## cubic gallium nitride
r²SCAN results
G_VRH: 110.8 GPa
VRH Young's modulus: 279.4 GPa
elastic stiffness c11: 278.3 GPa
elastic stiffness c12: 153.2 GPa
elastic stiffness c44: 162.4 GPa
isotropic Poisson ratio (VRH): 0.261
experiment: C11 = 285 GPa (4.7 K, picosecond acoustics); GaN (F-43m): Young's modulus = 293 GPa (film, Berkovich nanoindentation), C12 = 149 GPa (film, 515 nm, 295 K, surface Brillouin scattering), C44 = 157.7 GPa (film, 515 nm, 295 K, surface Brillouin scattering); GaN (P63mc): shear modulus = 118 GPa, Poisson's ratio = 0.18 (single crystal, 298 K)

## LiCuClBr (112̄0) [P3m1], 5.8 Å thick film
WC results
electron affinity χ: 2.33 eV

## silicon carbide [Imm2], Cᵢ×, 32-atom supercell at -3% equibiaxial strain parallel to (110), C-rich growth conditions
WC results
remark: doubtful: it includes the strain energy of another functional's geometry
formation energy E_f: 7.62 eV

## ZnP2O6 [C2/c]
RPBE results
calculated electronic band gap: 4.68 eV

## GaAlNP [P3m1]
SevenNet-l3i5 (machine-learned potential) results
incompressibility: 109 GPa

## CsCl-type ruthenium aluminide, V_Ru×, supercell of 32 atoms
GGA-PBEsol results
average outward relaxation of the first-neighbor shell around the defect: 0.001 Å
greatest distance moved by any host atom: 0.008 Å

## In₃Ga₃S₂Se₄ [Cm], ultrathin sheet, 2 layers thick
rev-vdW-DF2 results
electron affinity χ: 4.75 eV

## Al2AsBi [P3m1], neutral As-on-Al antisite (next to 1 As and 3 Bi), 36-atom cell, from the pure elements
MACE-MPA-0 (machine-learned potential) results
formation energy E_f: 0.88 eV

## CoZn (101̄0) [P6/mmm], 15.5 Å thick film
GGA-PBE results
net spin moment: 0.68 μB/atom

## NiAs-type chromium monotelluride (101̄0) [P6₃/mmc], 14.0 Å thick film
GGA-PBE results
workfunction: 4.48 eV

## NbW₃S₄Se₄ [Cm]
rev-vdW-DF2 results
V/N: 19.6 A^3/atom

## ilmenite-type magnesium titanate (0001), 13.9 Å thick film
PBE+U results
electron affinity χ: 1.63 eV